Within r2SCAN+U, F6FeKPd [F-43m] is found to have a calculated band gap of 2.12 eV.
Within HSE, CsCuPRb [Ama2] is found to have a calculated minimum direct energy gap of 1.85 eV.
AuCl2Li [P4_2/mcm] was studied in DD-r2SCANH with spin-orbit coupling, where its DD-r2SCANH minimum direct gap minus fundamental gap equals 0.31 eV.
Sc3BeAl3Si2 [P-62m] was studied in r²SCAN, where its volume per atom equals 16.4 Å³ per atom.
Within PBE0, rutile PdF2 [P42/mnm] is found to have a largest local moment of 1.44 μ_B, a spontaneous magnetization of 0.00 T and an E(lowest non-FM order) − E(FM) of -73 meV per magnetic atom.
CsHgBO3 [P-6] was studied in r2SCAN+rVV10, where its modulus of rigidity (G) equals 6 GPa and its E equals 16 GPa.
monoclinic perovskite bismuth manganite [C2/c] was studied in r2SCAN+rVV10, where its largest local moment equals 3.78 μ_B, its spontaneous magnetization equals 0.78 T, its magnitude of the spin polarization at the Fermi level equals 100 % and its E(lowest non-FM order) − E(FM) equals 52 meV per magnetic atom. In experiments on BiMnO3 (C2/c), the saturation moment per atom is 0.784 μB (monoclinic distorted perovskite, magnetization). In experiments on BiMnO3 (monoclinic perovskite, C2), the ordered moment is 3.2 μB (for Mn, 20 K, neutron powder diffraction).
CsRbSe [P4/nmm] was studied in r2SCAN+rVV10, where its compression modulus equals 15 GPa.
Within r²SCAN, CaLiSb [F-43m] is found to have a theoretical density of 3.13 g/cm^3, a decomposition energy (negative if stable) of 114 meV atom⁻¹ and an atomisation energy per atom of 3.07 eV per atom.
Within r2SCAN+rVV10, NaB3O5 [Pccn] (no spin) is found to have a volume per atom of 9.5 Å³ per atom. In experiments on NaB3O5 (P21/c), the volume is 11.12 Å³/atom (diffraction).
Within GGA-PBE, Li2MgSiS4 [Pmn21] is found to have a theoretical density of 1.97 g/cm^3, a decomposition energy (negative if stable) of -19 meV atom⁻¹ and an atomisation energy per atom of 3.87 eV per atom.
Within GGA-PBE, F2LiRb [C2/c] is found to have an enthalpy of formation of -2.80 eV per atom.